PBEsol run on Rb2Te (space group P63/mmc) finished: average volume per atom = 41 Å^3/atom
PBE run on rhombohedral PtAuIn4 (space group R-3m, no. 166), +0.75% biaxial strain in the (0001) plane finished: average volume per atom = 24 Å^3/atom
PET-OMat-S+D3(BJ) (machine-learned potential) run on monoclinic Mo4S4SeTe3 (space group Pm, no. 6), +1% biaxial strain in the (001) plane finished: average volume per atom = 21 Å^3/atom
PBEsol run on HfCrSb2 (space group P-3m1), +2% biaxial strain in the (0001) plane finished: average volume per atom = 22 Å^3/atom
PBE run on orthorhombic germanium dioxide (space group Pnma, no. 62) finished: average volume per atom = 13 Å^3/atom; vs experiment: GeO2 (P42/mnm): volume = 9.23 Å³/atom (diffraction)
PBEsol run on PdNiSi2 (space group P21/m), +1% biaxial strain in the (001) plane finished: average volume per atom = 13 Å^3/atom
MACE-MPA-0 (machine-learned potential) run on tetragonal YLuAl2O6 (space group I-42m, no. 121) finished: average volume per atom = 10 Å^3/atom
AM05 run on rhombohedral SnGe2C (space group R3m, no. 160) finished: average volume per atom = 19 Å^3/atom